{"formula": "Al1 Na1 Te2", "sg": "P-4m2, #115", "xc": "PBEsol", "remark": "doubtful", "static permittivity": 8.0}
{"formula": "delafossite CuAlO2", "sg": "R-3m, #166", "case": "+1.6% uniaxial strain parallel to [11-20]", "experimental value": "unstrained CuAlO2 (R-3m): static permittivity = 5.5 (single crystal, along c, polarized infrared reflectance)", "xc": "r2SCAN+D4", "static permittivity": 9.0}
{"formula": "Al1 Ga2 In1 O6", "sg": "R-3, #148", "xc": "r2SCAN", "static permittivity": 13.1}
{"formula": "Li1 Lu1 Ni1 Sn1", "sg": "F-43m, #216", "xc": "PBEsol", "remark": "doubtful", "static permittivity": 29.4}
{"formula": "K2 Li1 Na1 S1 Se1", "sg": "Pmm2, #25", "case": "biaxial ε_∥ = +1%, (100) plane", "xc": "PBEsol", "static permittivity": 11.4}
{"formula": "ZnGeO3", "sg": "P-1", "xc": "PBEsol", "static permittivity": 7.1}
{"formula": "Ag2 B2 S1 Se1 Te2", "sg": "C2, #5", "xc": "r2SCAN", "static permittivity": 11.9}
{"formula": "ordered AlP0.25As0.75", "sg": "Pmm2, #25", "xc": "PBEsol", "remark": "doubtful", "static permittivity": 11.3}
{"formula": "Al1 Lu1 O3", "sg": "P21/m, #11", "experimental value": "Al1 Lu1 O3 (orthorhombic, Pnma): static permittivity = 12 (film, accumulation capacitance)", "xc": "PBEsol", "static permittivity": 9.1}
{"formula": "AgBS2", "sg": "Cc", "case": "at 4 GPa", "xc": "r2SCAN", "static permittivity": 8.7}
{"formula": "Be1 Te3 Zn2", "sg": "Imm2, #44", "xc": "r2SCAN", "static permittivity": 9.8}
{"formula": "Se1 Te5 Zn6", "sg": "P3m1, #156", "xc": "PBEsol", "remark": "doubtful", "static permittivity": 11.1}